First-principles data

When the barium zirconium titanium oxide Ba2Zr2TiO8 [Cm] is calculated with DFT (r2SCAN), the shear modulus μ is 72 GPa and the modulus of elasticity in tension is 187 GPa.
When the rubidium vanadium oxide RbV4O10 [C2/m] is calculated with DFT (r2SCAN) (remark: the magnetic order is undecided), the total magnetic moment per atom is 0.00 μB/atom.
We ran the study of adsorption in HSE06 (starting from r2SCAN's structures) on the (211) face of calcium copper oxide CaCu2O4 [I41/a] (slab: large) and found that its energy of adsorption of OH from the Heyd–Scuseria–Ernzerhof (HSE06) functional is -0.62 eV.
We ran r2SCAN+rVV10 on RuVO2F6 [C2] and found that its calculated density is 4.30 g/cm3, its formation energy with respect to competing phases is 68 meV/atom and its cohesive energy (E_coh) is 4.48 eV per atom.
We ran r2SCAN+rVV10 on CaSb3S3Br5(20-1) surface [Pm] and found that its surface formation energy is 0.22 J m⁻².
When the (110) face of barium zinc oxide Ba4ZnO [P4/nmm] is calculated with PET-MAD, on structures that it relaxed and DFT didn't (remark: on (110), N next to Ba, H to Ba and O), the dissociation barrier of adsorbed NH3 (MLIP, on MLIP-relaxed structures) is 0.51 eV and the NH3 dissociation TS energy from a machine-learning potential on structures it optimized is -0.04 eV.
We ran DFT (r2SCAN) on intermetallic RhIr2 [P-3m1] and found that its average volume per atom is 14.0 Å³/atom.
When SrMgZn2(NH2)3F5 [P1] is calculated with DFT (r2SCAN), the average volume per atom is 12.7 Å³/atom.
We ran DFT (r2SCAN) on intermetallic Ir2ZrAl(211) surface [P4/mmm] and found that its surface formation energy is 2.00 J m⁻².
When interstitial H in HgBeTe2 [Pna21] is calculated with the study of a defect (r2SCAN+rVV10, against HSE06's band edges), the E_f(H_i⁺, EF = E_VBM) is 1.13 eV and the mid-gap defect formation energy in the most favourable chemical-potential limit is 1.78 eV.
When KZrO2 [R-3m] is calculated with DFT (r2SCAN), the compression modulus is 113 GPa.
When YAgScGaO5(11-20) surface [P31m] is calculated with DFT (r2SCAN) (remark: may be polar), the surface formation energy is 1.10 J m⁻².
When PbCdTeO6(0001) surface [P312] is calculated with r2SCAN+rVV10, the semilocal IP is 7.89 eV and the depth of the conduction band minimum below the vacuum level in semilocal DFT is 6.69 eV.
We ran hybrid DFT (HSE06) on the lithium hafnium nitride Li2HfN2 [P-3m1] and found that its calculated min. direct gap is 3.86 eV.
We ran r2SCAN+U on bixbyite In2O3 [Ia-3] and found that its average volume per atom is 13.1 Å³/atom. As measured, it has a volume of 12.94 Å³/atom (diffraction).
We ran DFT (r2SCAN) on β-ThNi2P2 and found that its compression modulus is 167 GPa.